Calculated properties

GGA-PBEsol gives ZnTe (P6422) a theoretical widest gap near the Fermi level of 0.460 eV and a theoretical gap between filled and empty levels of 0.460 eV. When ZnTe (sphalerite, F-43m) is measured, the band gap is 2.25 eV (at Γ).
HSE predicts that S_Se in La₂OSe₂ (Ibam) (1/12 substitution) has a theoretical widest gap near the Fermi level of 1.473 eV and a theoretical gap between filled and empty levels of 1.473 eV.
HSE predicts that V₂SrO₆ (C2/m) has a theoretical widest gap near the Fermi level of 3.989 eV and a theoretical gap between filled and empty levels of 3.989 eV.
HISS gives Mg substituting for Mo in MoO3-II (P21/m) (1 in 8) a theoretical widest gap near the Fermi level of 4.439 eV, a theoretical gap between filled and empty levels of 4.439 eV, a net spin moment of the cell of 2 μB and a largest spin moment on one atom of 0.725 μB. In experiments on undoped MoO3 (Pnma), the optical gap is 3.05 eV (approximate).
HSE gives Hᵢ⁰ in TaAlBa₂O₆ (Fm3̄m) (40-site supercell) a theoretical widest gap near the Fermi level of 4.937 eV and a theoretical gap between filled and empty levels of 0.000 eV.
DSH predicts that a neutral Te interstitial in AgMnInTe3 (P1) (36-atom cell) has a theoretical widest gap near the Fermi level of 1.381 eV, a theoretical gap between filled and empty levels of 1.381 eV, a net spin moment of the cell of 0.000 μB and a largest spin moment on one atom of 4.735 μB.
LDA gives Au_Si in orthorhombic MgSiN₂ (doped with 25% gold) (remark: doubtful: the cells may differ in a second way, such as a distortion that only some of them made, so their differences needn't come from the stated change) a theoretical widest gap near the Fermi level of 1.955 eV and a theoretical gap between filled and empty levels of 0.000 eV. Experimentally, undoped MgSiN2 (wurtzite-type superstructure, orthorhombic, Pna21) has a band gap of 5.6 eV (powder, X-ray absorption and emission spectroscopy).
HISS predicts that V_O⁰ in Sn₂Sr₆O (P2₁/c) (36-site supercell) (remark: doubtful: the k-points may have missed a band edge, or a crossing of bands) has a theoretical widest gap near the Fermi level of 0.249 eV and a theoretical gap between filled and empty levels of 0.249 eV.